Calculated properties

Task: estimate the PBE result for Al1 As1 O3 (space group R3m, No. 160) (remark: without LO-TO splitting).
Answer: highest-frequency Γ mode without LO–TO splitting 741 cm⁻¹

Measurements on Si0.5Ge0.5 (diamond-type random alloy, Fd-3m) find a highest zone-centre phonon of 490 cm⁻¹ (film, 300 K, Raman scattering).
Task: estimate the PBEsol result for Ge1 Si1 (space group Pm, No. 6) (-2% uniaxial strain along [001]) (remark: without LO-TO splitting).
Answer: highest-frequency Γ mode without LO–TO splitting 479 cm⁻¹